Within DFT (PBEsol), the (11-20) face of hexagonal FeCo5 [P-6m2, hexagonal] (7.4 Å slab) is found to have a calculated VBM–CBM gap of 0.00 eV.
A two-dimensional crystal of α-GeSe [Pnma, orthorhombic] (3 monolayers) was studied in HSE06@PBE, where its calculated VBM–CBM gap equals 1.39 eV. Measurements on GeSe (Pnma) find a band gap of 1.26 eV (nanostructure, 4 layers, diffuse reflectance).
Within rev-vdW-DF2, the (010) surface of NiAl3 [C2/m] (4.2 Å film) is found to have a calculated VBM–CBM gap of 0.00 eV. In the lab, bulk NiAl3 (Pnma) shows a band gap of 0 eV (metallic, no gap).
A two-dimensional crystal of monoclinic ordered WSe1.5S0.5 [Cm, monoclinic] (1L nanosheet) was studied in GLLB-SC, where its calculated VBM–CBM gap equals 2.30 eV.
Within HSE06@PBE, tetragonal AgInTe2 [I-42d, tetragonal] is found to have a calculated VBM–CBM gap of 0.96 eV. As measured, it has a band gap of 1.04 eV.
Within HSE03, a two-dimensional crystal of ordered Sn0.5Ge0.5Se1.5S0.5 is found to have a calculated VBM–CBM gap of 0.74 eV.
Within HSE06 hybrid DFT, the (1 1 0) face of cubic CdSe [F-43m, cubic] (10.7 Å slab) is found to have a calculated VBM–CBM gap of 2.19 eV. Measurements on bulk CdSe (zincblende, F-43m) find a band gap of 1.7 eV (300 K).
Within DFT (PBE), the (11-20) face of trigonal InGaAlAs3 [P3m1, trigonal] (6.2 Å slab) is found to have a calculated VBM–CBM gap of 0.34 eV.
A two-dimensional crystal of monoclinic ordered Sn0.5Ge0.5Sb2Te4 [Cm, monoclinic] (1L nanosheet) was studied in HSE06+D3(BJ), where its calculated VBM–CBM gap equals 0.41 eV.
FeCoNi [C2/m] was studied in DFT-LDA, where its calculated VBM–CBM gap equals 0.00 eV.
Within HSE06 hybrid DFT, the (11-20) surface of Pb2SSe [P3m1] (10.1 Å film) is found to have a calculated VBM–CBM gap of 2.03 eV. Measurements on bulk PbS0.5Se0.5 (alloy, Fm-3m) find a band gap of 0.33 eV (300 K).
The (1 1 0) face of chalcopyrite CuAlSe2 (7.9 Å slab) was studied in HSE03, where its calculated VBM–CBM gap equals 2.13 eV. Experiment gives bulk CuAlSe2 (I-42d) a band gap of 2.67 eV (295 K).
The (1 1 0) face of tetragonal SiO2 [I-4, tetragonal] (6.3 Å slab) was studied in DFT (PBE), where its calculated VBM–CBM gap equals 3.42 eV. Experimentally, bulk SiO2 (α-quartz, P3121) has a band gap of 8.9 eV.
The (1 1 0) face of orthorhombic Si3Ge2C3 [Fmm2, orthorhombic] (11.9 Å slab) was studied in vdW-DF-cx, where its calculated VBM–CBM gap equals 0.00 eV.
The (0 0 1) face of cubic RhSn [P213, cubic] (7.7 Å slab) was studied in DFT (PBE), where its calculated VBM–CBM gap equals 0.00 eV.
monoclinic InGaO3 [Cm, monoclinic] was studied in DFT (PBEsol), where its calculated VBM–CBM gap equals 1.40 eV. When InGaO3 (β-Ga2O3 type, C2/m) is measured, the band gap is 3.3 eV (approximate).